r2SCAN meta-GGA run on In3NbS4 in I-43m finished: volume = 27.6 Å³ per atom
DFT (PBEsol) run on In3Ga2AsBi4 in R3m finished: elastic constant C44 = 15.08 GPa, Poisson's ratio (Hill average) = 0.326, longitudinal speed of sound in a polycrystal = 2.990 km/s, transverse speed of sound in a polycrystal = 1.520 km/s, elastic Debye temperature = 157.4 K
r2SCAN meta-GGA run on CrPd4 in I4/m (remark: not the ground state) finished: lattice constant a = 6.156 Å, lattice constant c = 3.914 Å, density = 10.69 g/cm³, mean distance to the nearest neighbour = 2.740 Å
DFT (PBEsol) run on Ba2NiAgN in P4/mmm finished: formation energy = -0.41 eV per atom
r2SCAN+SOC run on W3S8O in Cmmm (remark: doubtful: the cell and its end members may not have kept one structure) finished: energy of mixing from WO3 and WS3 in the P6/mmm structure = 188.0 meV/atom
HSE06 hybrid DFT run on SnSSe in I41md, [110] axis strained by +1.5%, remaining dimensions unchanged finished: computed band gap = 1.44 eV [experimental value: SnSSe (alloy, P-3m1): band gap = 1.59 eV (nanostructure, diffuse reflectance)]
r2SCAN+SOC run on ScVF6 in Fm-3m (remark: doubtful: the run may have ended in a false, metastable or unconverged electronic or spin state) finished: density of states within about 0.4 eV of the Fermi level = 0.498 states/eV per atom
r2SCAN+rVV10 run on InBN2 in P-4m2, -0.75% (110) biaxial strain finished: computed band gap = 1.14 eV
DFT (PBEsol) run on LiAgIn2SeS3 in P1 finished: formation energy = -0.67 eV per atom
HSE06+BSE run on beta-SrGeP2O8 finished: binding energy of the lowest direct exciton = 1.215 eV, refractive index at 589 nm with excitons = 1.744
HSE06 hybrid DFT run on La2Ag4ZnIn3 in Amm2 (remark: doubtful: this method may have relaxed the cell to another structure than the given one) finished: formation energy = -0.35 eV per atom
DFT (PBEsol) run on SrMg3S4 in P4/mmm finished: lowest optical phonon at the zone centre (negative if imaginary) = 69.45 cm⁻¹, mean electronic relative permittivity = 5.569, long-wavelength refractive index (mean over directions) = 2.360, birefringence (extraordinary less ordinary index) = -0.029
PET-OMAD-S (machine-learned potential) run on K5AuO2Te in P4/mmm finished: shear modulus (Hill average) = 11.23 GPa, Young's modulus (Hill average) = 29.03 GPa, elastic constant C11 = 43.18 GPa, elastic constant C12 = 8.37 GPa, elastic constant C13 = 13.34 GPa, elastic constant C33 = 56.72 GPa
WC run on Sn2HfSiO8 in Cmmm, constrained to the Sn2GeSiO8 lattice finished: computed smallest direct gap = 2.794 eV
SevenNet-l3i5 (machine-learned potential) run on BaNiRhGe2 in I-4m2 (remark: doubtful: it relaxed to a cell whose proportions differ from the given one's by over 8%; without LO-TO splitting) finished: highest zone-center phonon frequency = 249 cm⁻¹
PET-OMAD-S (machine-learned potential) run on LuWN3 in Ama2 finished: lowest optical phonon at the zone centre (negative if imaginary) = 68.41 cm⁻¹
SevenNet-0 (machine-learned potential) run on ordered In0.6Ga0.4P0.8As0.2 in Imm2 (remark: without LO-TO splitting) finished: highest zone-center phonon frequency = 322 cm⁻¹
r2SCAN meta-GGA run on Na2NiZnO4 in P2/m, uniaxial strain ε = -2.4% along [100] finished: volume = 9.9 Å³ per atom
r2SCAN meta-GGA run on BaMgPtO3 in C2/m finished: volume = 14.8 Å³ per atom
DFT (PBEsol) run on Au2AgSn2 in P-3m1, constrained to the Pd2AgSn2 lattice (remark: doubtful) finished: density of states within about 0.2 eV of the Fermi level = 0.334 states/eV per atom
BLYP run on MgAu2Al in P63/mmc finished: formation energy = -0.62 eV per atom
HISS run on L10 MnPd (remark: not the ground state; without LO-TO splitting) finished: highest zone-center phonon frequency = 201 cm⁻¹
DFT-LDA run on ordered Sn0.5Ge0.5S2 in I-4, +4.5% (100) biaxial strain (remark: without LO-TO splitting) finished: highest zone-center phonon frequency = 378 cm⁻¹
HSE06 hybrid DFT run on VNi in P4/mmm finished: density of states within about 0.2 eV of the Fermi level = 0.607 states/eV per atom, mean Fermi velocity = 4.794 10⁵ m/s